Computed values

[PBE0] fluorite-type SrCl2 [Fm-3m]: enthalpy of formation = -2.7 eV/atom; vs measured: formation enthalpy -829 kJ/mol (298 K)
[PET-OMATPES (a learned potential that was trained on r2SCAN), at its own relaxed structure and not DFT's] L12 Rh3Nb: enthalpy of formation = -0.5 eV/atom
[r2SCAN+D4] Sn2Na3ClF6 [R-3c, rhombohedral]: enthalpy of formation = -2.6 eV/atom
[BLYP] MnSiO3 clinopyroxene: enthalpy of formation = -2.3 eV/atom; vs measured: MnSiO3 (P-1): formation enthalpy -302.5 kcal/mol (298 K, crystalline)
[r2SCAN+D4] Cs2AgSbCl6 double perovskite [Fm-3m]: enthalpy of formation = -1.6 eV/atom
[optB86b-vdW] bytízite (Cu3SbSe3): enthalpy of formation = -0.1 eV/atom; vs measured: formation enthalpy -164 kJ/mol (298 K, EMF)
[PET-MAD (a learned potential that was trained on r2SCAN), at its own relaxed structure and not DFT's] antifluorite Mg2Ge: enthalpy of formation = -0.4 eV/atom; vs measured: formation enthalpy -103 kJ/mol, or -0.355 eV/atom (least negative of the published measurements)
[HSE06, corrected for spin-orbit coupling] InTlP2Se6 [P-1, triclinic] (remark: it relaxed far from the starting structure): enthalpy of formation = -0.3 eV/atom
[LAK] Rb4GeP4Se12 [Pca21, orthorhombic]: enthalpy of formation = -0.6 eV/atom
[r²SCAN] PbSiO3 [P2/c]: enthalpy of formation = -2.4 eV/atom; vs measured: formation enthalpy -273.83 kcal/mol (alamosite)
[PBE+D3] alpha-GeSe [Pnma] (remark: D3 may have made this false): enthalpy of formation = -0.3 eV/atom; vs measured: formation enthalpy -50.3 kJ/mol (298.15 K, fluorine combustion calorimetry)
[PBEsol] corundum-type Ta2Mg4O9: enthalpy of formation = -2.9 eV/atom
[r2SCAN0] 1T-ZrS2: enthalpy of formation = -1.9 eV/atom; vs measured: formation enthalpy -135.3 kcal/mol (298 K)
[HSE06] ferroelectric Sn2P2S6 (remark: it relaxed far from the starting structure): enthalpy of formation = -0.4 eV/atom
[r2SCAN+rVV10] Cr3Si [Pm-3n]: enthalpy of formation = -0.2 eV/atom; vs measured: formation enthalpy -141.5 kJ/mol (298 K)
[r²SCAN] CoSn-type PbRh: enthalpy of formation = -0.1 eV/atom; vs measured: formation enthalpy -33 kJ/mol (high-temperature direct synthesis calorimetry)